Simulation summary

* Nb7MoN8 (niobium molybdenum nitride) in Pmm2, No. 25, +2.4% equibiaxial strain in (010): DFT (PBEsol) mean atomic volume 10.7 Å³ per atom
* Hf4Ti3N7 (hafnium titanium nitride) in C2/m, No. 12, [010] axis strained uniaxially by +1%: r2SCAN meta-GGA d_max from Ti to its first coordination shell 2.280 Å, average transverse strain -0.250 %
* strontium nitride bromide (Sr2NBr) in R-3m, No. 166, in the Sr2NCl lattice: DFT (PBE) mean nearest-neighbour distance 2.755 Å, mean bond length between the Br site and its 6 nearest neighbours 3.183 Å
* Cd2InSbO2 in I4/mmm, No. 139: r2SCAN meta-GGA theoretical E_g 0.00 eV
* H2HgSnO4 in Pmc21: HSE06@PBE theoretical direct gap E_g,dir 1.718 eV
* ordered InP0.5As0.5 in P-4m2, No. 115, +1.2% equibiaxial strain in (001): PBE+D3 (remark: without LO-TO splitting) ω_max(Γ) 290 cm-1
* MoMnP2 (molybdenum manganese phosphide) in P-3m1, No. 164: DFT (PBEsol) net spin moment 0.38 μB per atom
* LaVSe4 in P-6m2: r2SCAN+rVV10 mean atomic volume 26.1 Å³ per atom
* Ruddlesden–Popper KLaTiO4, under 5 GPa: DFT (PBEsol) mean atomic volume 13.4 Å³ per atom [observed: KLaTiO4 (P4/nmm) at ambient pressure: volume 14.20 Å³/atom (298 K, diffraction)]
* In2Ga3TiSb6 (indium gallium titanium antimonide) in Pmm2, No. 25: PET-OMat-S (machine-learned potential) G_H 15.23 GPa, VRH-averaged elastic modulus E 40.63 GPa
* Na4SbTaAs4 in I222, No. 23: DFT-LDA theoretical direct gap E_g,dir 1.237 eV
* GdRu2 intermetallic in Fd-3m, No. 227: PET-OMat-S (machine-learned potential) (remark: not the ground state) mean atomic volume 18.1 Å³ per atom